Computed values

When La2YO3 [P-3m1] is calculated with r2SCAN+rVV10, at 300 K with vibrations, the r2SCAN volume at 300 K including vibrational effects is 15.97 Å3/atom.
We ran r2SCAN, at 300 K with vibrations on Sc₅GeS₅ [C2/m] and found that its r2SCAN volume at 300 K including vibrational effects is 20.10 Å3/atom.
When Ta₅W₄ [I4/mmm] is calculated with r2SCAN, at 300 K with vibrations, the r2SCAN volume at 300 K including vibrational effects is 17.07 Å3/atom.
When Sc2ZrN3 [Immm] is calculated with r2SCAN, at 300 K with vibrations, the r2SCAN volume at 300 K including vibrational effects is 11.69 Å3/atom.
We ran r2SCAN, at 300 K with vibrations on AlB2-type TaB₂ [P6/mmm] and found that its r2SCAN volume at 300 K including vibrational effects is 9.22 Å3/atom. Measurements on it find a volume of 8.81 Å³/atom (diffraction).
We ran r2SCAN, at 300 K with vibrations on TiIrSi [Pnma] and found that its r2SCAN volume at 300 K including vibrational effects is 14.58 Å3/atom.
We ran r2SCAN, at 300 K with vibrations on Hf₃Nb₂Ga₃ [P6₃/mcm] and found that its r2SCAN volume at 300 K including vibrational effects is 18.50 Å3/atom. As measured, Hf3Nb2Ga3 (P63/mcm) has a volume of 18.30 Å³/atom (diffraction).
When MnTiO₃-I is calculated with r2SCAN, at 300 K with vibrations, the r2SCAN volume at 300 K including vibrational effects is 10.87 Å3/atom. When it is measured, the volume is 10.89 Å³/atom (diffraction).